| crystal | symmetry | case | method | formation enthalpy [eV/atom] | experiment |
|---|---|---|---|---|---|
| Cu13Sc2Ba2 | R3m, #160 | - | DFT (r2SCAN) | -0.09 | - |
| Pd2CaBa2 | R-3, #148 | - | DFT (r2SCAN) | -0.54 | - |
| AcPd2Al | Cmcm | - | DFT (r2SCAN) | -0.72 | - |
| Ru3Dy2Ge5 | P4/mnc, #128 | - | DFT (r2SCAN) | -0.68 | - |
| Y2ZnS4 | Fd-3m | - | DFT (r2SCAN) | -1.94 | - |
| PbRh2Si | Pmmn, #59 | - | DFT (r2SCAN) | -0.57 | - |
| WLi2S4 | I-42m, #121 | - | r²SCAN+rVV10 | -0.94 | - |
| ThLa2Na3 | P-3m1, #164 | - | DFT (r2SCAN) | 0.03 | - |
| MgLi2Cl4 | Imma, #74 | - | DFT (r2SCAN) | -2.12 | - |
| sodium lanthanum disulfide | P2/m, #10 | - | DFT-PBEsol | -1.85 | - |
| PbSeO3 | P21/m | - | vdW-DF3-opt2 | -1.14 | formation enthalpy -537.6 kJ/mol (monoclinic, 298 K) |
| uranyl molybdate | P-1, #2 | - | r²SCAN+rVV10 | -2.65 | UMoO6 (P21/c): formation enthalpy -1972 kJ/mol, or -2.555 eV per atom (give or take 0.017, at 298 K, by scanning calorimetry of its decomposition) |
| ThOCl2 | R3m, #160 | - | r²SCAN+rVV10 | -3.20 | ThOCl2 (orthorhombic, Pbam): formation enthalpy -1237.2 kJ/mol (298 K) |
| lithium metaantimonate | Pnna, #52 | - | DFT (r2SCAN) | -1.85 | - |
| bismuthyl fluoride | Fddd, #70 | - | DFT-PBEsol | -1.82 | - |
| PtSr2I2 | P-3m1, #164 | - | rev-vdW-DF2 | -1.26 | - |
| RhGaCl6 | Fdd2, #43 | - | DFT (r2SCAN) | -1.10 | - |
| ZrCuAu | I4mm | - | DFT (r2SCAN) | -0.38 | - |
| niobium triselenide | P21/m, #11 | - | vdW-DF-cx | -0.70 | - |
| cubic BAs | F-43m | - | HSE06+D3 | -0.14 | - |
| AuBe5-type Ni5U | - | - | DFT (r2SCAN) | -0.21 | formation enthalpy -237.2 kJ/mol, or -0.4098 eV/atom (295 K, solution calorimetry in liquid aluminium) |
| Ni8Pa2P | Amm2, #38 | - | DFT (r2SCAN) | -0.53 | - |
| PdRe3 | P63/mmc, #194 | spin-restricted | DFT (r2SCAN) | -0.06 | - |
| BeNiThC | P4/nmm, #129 | - | DFT (r2SCAN) | -0.38 | - |
| BeCo | Pm-3m, #221 | - | DFT (r2SCAN) | -0.17 | - |
| SrSiO3 | Pm-3m | - | DFT (r2SCAN) | -2.99 | SrSiO3 (C2/c): formation enthalpy -3.319 eV/atom (298 K) |
| Cd3HgNa8Cl16 | Pm, #6 | - | DFT (r2SCAN) | -1.69 | - |
| cotunnite-type strontium dichloride | - | - | r²SCAN+rVV10 | -2.93 | SrCl2 (cubic, Fm-3m): formation enthalpy -828.9 kJ/mol (298 K) |
| Sr2BN2F | Pnma, #62 | - | DFT (r2SCAN) | -2.04 | - |
| ThGa | Pnma | - | DFT-PBE | -0.52 | - |
| yttrium tungstate | R32, #155 | - | DFT (r2SCAN) | -2.83 | Y2W3O12 (Pbcn): formation enthalpy -4740 kJ/mol, or -2.89 eV/atom |
| PtLaCa2Ge2 | Pnma, #62 | - | DFT (r2SCAN) | -0.91 | - |